1. GaTe, ultrathin sheet: r2SCAN+D3(BJ) electron affinity χ 3.67 eV
2. HfNbRu2O8 (space group C2/m): MACE-MPA-0 (machine-learned potential) G_Hill 65.32 GPa, Young's modulus E in the Hill approximation 176.7 GPa
3. RuCo (space group Pm-3m): SevenNet-l3i5 (machine-learned potential) energy difference ΔE with respect to the Pm phase -15.90 meV atom⁻¹
4. L12 CuAu3: SevenNet-0 (machine-learned potential) heat of formation -0.01 eV/atom; vs lab value: CuAu3 (phase not stated): formation enthalpy -16.1 kJ/mol (298 K)
5. hexagonal AlYO3 (space group P6_3/mmc), [1-100] axis strained uniaxially by -0.8%: r2SCAN electron band mass 0.41 m_0
6. MgCdZn2O4 (space group R3m), +0.75% biaxial strain in the (0001) plane: SevenNet-0 (machine-learned potential) energy relative to the unstrained structure 0.870 meV atom⁻¹, ⟨σ∥⟩ (tension positive) 1.373 GPa
7. AlGa2InS6 (space group R3): PBE electron band mass 0.09 m_0
8. hexagonal close-packed Tc: r2SCAN mean atomic volume 14.2 Å3/atom; vs lab value: volume 14.30 Å³/atom (diffraction)
9. PbZrSr2O6 (space group P4/mmm), in the Ba2ZrPbO6 lattice: PBE mean nearest-neighbour distance 2.291 Å, ⟨d⟩ from the Sr site to its 12 NNs 3.023 Å
10. B2 AlCo (space group Pm-3m), in the CoFe lattice: r2SCAN density of states within about 0.2 eV of the Fermi energy 0.387 states/eV per atom, near-EF spin polarization 61.51 %, max. atomic spin moment ms 0.193 μ_B
11. Pt3GeSi (space group Cmcm): MACE-MPA-0 (machine-learned potential) compression modulus 194 GPa
12. B-Ta2O5, sheared by +2.25% between the [001] and [010] axes: PBEsol (remark: doubtful) electron band mass 1.37 m_0